Calculated properties

According to DFT-LDA, trigonal HfTaSnS₆ (P3m1) (at 3 gigapascals) has a computed energy gap of 0.00 eV.
According to GGA-PBE, CuPt-type InAlP₂ has a computed energy gap of 1.39 eV. Measurements on Al0.5In0.5P (alloy, F-43m) find a smallest direct gap of 2.69 eV (film, 5 K).
According to GGA-PBE, hexagonal MgZnO₂ (P6̄m2) has a computed energy gap of 1.22 eV. In the lab, Mg0.5Zn0.5O (alloy) shows a band gap of 4.5 eV (film).
At the GLLB-SC level, β-SnS (uniaxial strain ∥ [001]: +1.6%) (remark: doubtful) shows a computed energy gap of 0.95 eV. As measured, unstrained SnS (herzenbergite, Pnma) has a band gap of 1.1 eV (indirect).
According to GLLB-SC, monoclinic Cu₂GaAlO₄ (C2/m) has a computed energy gap of 2.55 eV. Experimentally, CuAl0.5Ga0.5O2 (alloy, R-3m) has a band gap of 2.84 eV (optical absorption).
According to HSE03, trigonal Rb₂TiF₆ (P3̄m1) has a computed energy gap of 6.64 eV.
At the GW (G₀W₀@PBE) level, CuAu-ordered GaAlAs₂ shows a computed energy gap of 1.35 eV.
According to PBE0@PBE, monoclinic Al₈Te₂Se₃S₃ (Cm) (-2.25% (100) biaxial strain) has a computed energy gap of 2.22 eV.